Computed values

cotunnite-type zirconium(IV) oxide in #62 by SOGGA11-X -> calculated smallest direct gap 6.610 eV; vs experiment: ZrO2 (monoclinic, P21/c): smallest direct gap = 5.3 eV (electron energy loss spectroscopy)